Crystal	Symmetry	System	measured	Theory	Result
indium trichloride (InCl3)	C2/m, #12	-	-	an independent-particle absorption spectrum (r2SCAN+rVV10, shifted to G0W0's gap)	Abbe number 47.9; polarization-dependent absorption edge shift 0.20 eV; photovoltaic efficiency limit for an absorber thickness of 500 nm 0.0 %; linear absorption coefficient at a wavelength of 230 nm 0.00 per μm; 230 nm birefringence 0.029; refractive index at 230 nm 1.98
OsP3	P21/c	-	-	r2SCAN	net magnetization 0.0 μB/atom
BaSbO3	P-1	-	-	r2SCAN	net magnetization 0.0 μB/atom
TaSe2Br2	C2/m, #12	-	-	derived from a calculation of effective masses (r2SCAN on HSE06+D3's structure, without spin-orbit coupling)	limited m*_DOS for electrons (r2SCAN) 2.27 m_0
TiRuRhIn	P4/nmm, #129	-	-	r2SCAN	average volume per atom 15 Å^3/atom
rubidium phosphinate (RbH2PO2)	Imm2, #44	-	-	HSE06	calculated smallest direct band-gap energy Eg,dir 6.23 eV; ρ_calc 2.46 g/cc; formation energy with respect to competing phases 57 meV atom⁻¹
V2Pd	Fmmm, #69	wavelength: 633, thickness: 10	-	PBEsol, for the best-conducting or the mean polarisation	lowest plasmon energy for the most conductive or the average polarisation 10.08 eV
MgS	F-43m	-	-	LDA	attenuation length at a wavelength of 30.4 nm from time-dependent DFT 515.2 nm; attenuation length at a wavelength of 58.4 nm from time-dependent DFT 31.6 nm; TD-DFT reflectivity R at λ = 30.4 nm 0.07 %; TD-DFT reflectivity R at λ = 58.4 nm 3.1 %; ratio of the absorption depth at 30.4 nm to that at 58.4 nm 16.3
Ti2AuC	P63/mmc, #194	-	-	r2SCAN	ρ_calc 9.14 g/cc; formation energy with respect to competing phases 33 meV atom⁻¹; cohesive energy of the solid 5.83 eV per atom; D(EF) 0.83 per eV per atom
CaMg3B4	P-6m2	-	-	PBEsol	average volume per atom 14 Å^3/atom
MgAl2Te3Se	R3m, #160	-	-	r2SCAN+rVV10	ΔEf -0.8 eV per atom
scandium oxide fluoride (ScOF)	P21/m, #11	-	-	HSE06, on the structure from r2SCAN, of the electrons alone, at long wavelengths	birefringence at the HSE06 level 0.160; n_HSE06 1.808
Na2ZnSiSe4	I-42m, #121	-	-	r2SCAN+rVV10, Reuss's bound at 300 K	bulk modulus in the Reuss approximation at 300 K using r²SCAN with van der Waals corrections 30 GPa
Pb2OSe	P4/nmm, #129	-	-	r2SCAN+rVV10	net magnetization 0.0 μB/atom
thorium(II) chloride (ThCl2)	P-3m1, #164	-	-	rev-vdW-DF2	ΔEf -2.0 eV per atom
titanium oxydifluoride (TiOF2)	Pm, #6	-	TiOF2 (cubic, Pm-3m): band gap 2.97 eV (powder, UV-Vis diffuse reflectance)	HSE06	calculated band gap 4.4 eV
Ra2SrI6	Immm	-	-	r2SCAN	r2SCAN high-frequency relative permittivity 3.53
Bi2GeTe4	P-3m1	-	Bi2GeTe4 (R-3m): volume 29.61 Å³/atom (diffraction)	r2SCAN+rVV10	average volume per atom 35 Å^3/atom
NaCa4Nb3S12	P21/c, #14	-	-	r2SCAN	ρ_calc 2.56 g/cc; cohesive energy of the solid 4.81 eV per atom
AsTeI	P3m1, #156	-	-	r2SCAN+rVV10	average volume per atom 32 Å^3/atom
scandium oxyiodide (ScOI)	Pmmn, #59	-	-	r2SCAN+rVV10	average volume per atom 23 Å^3/atom
Zr4H15	I-43d	-	-	r2SCAN	average volume per atom 7 Å^3/atom
ordered Zr0.5Ti1.5As	I4mm, #107	-	-	PBEsol	average volume per atom 16 Å^3/atom
lithium cadmium vanadate (LiCdVO4)	Cmcm, #63	-	-	HSE06	calculated smallest direct band-gap energy Eg,dir 4.46 eV
Sr2PbO4	Pbam	-	-	a calculation of effective masses (r2SCAN on HSE06's structure, without spin-orbit coupling)	mean hole effective mass mh* 3.74 m_0; DOS effective mass of electrons mde 0.40 m_0; lightest principal electron mass 0.34 m_0; electron effective mass in the heaviest direction 0.47 m_0; CB to CB+1 separation ΔE at the CBM k-point 1.23 eV; density of states effective mass of holes mdh 5.03 m_0
K34Cd5SiO24	P31m, #157	-	-	r2SCAN	calculated Kane energy EP of the lowest direct interband transition 1.61 eV
Na2PtH2	Immm, #71	-	-	r2SCAN	phonon-limited resistivity at 300 K along the most conductive direction (r2SCAN) 24.43 micro-ohm cm; resistivity anisotropy ρ_max/ρ_min (r2SCAN) 17.12; r2SCAN electron-phonon resistivity at 77 K in the Ziman approximation 6.80 micro-ohm cm; temperature coefficient of resistivity (TCR) due to electron-phonon scattering at 300 K, calculated with r2SCAN 0.388 % per K; Drude relaxation time at 300 K 55.8 fs; intraband plasma energy at the r2SCAN level 1.57 eV
SbSeI	C2/m	-	-	derived from perturbation theory for the dielectric response (r2SCAN)	birefringence in the layer plane 0.479
Sm4Mn3Sb2O6	I4/mmm, #139	-	-	r2SCAN	ρ_calc 7.18 g/cc; formation energy with respect to competing phases 65 meV atom⁻¹; D(EF) 0.21 per eV per atom
Y3Ru	Pnma, #62	-	-	r2SCAN, from the Fermi surface	⟨ωp⟩ 1.82 eV
Ti3Rh5	Cmmm	-	-	PBE	ΔEf -0.8 eV per atom
Na2CaTeI2	I4/mmm, #139	-	-	r2SCAN+rVV10	average volume per atom 32 Å^3/atom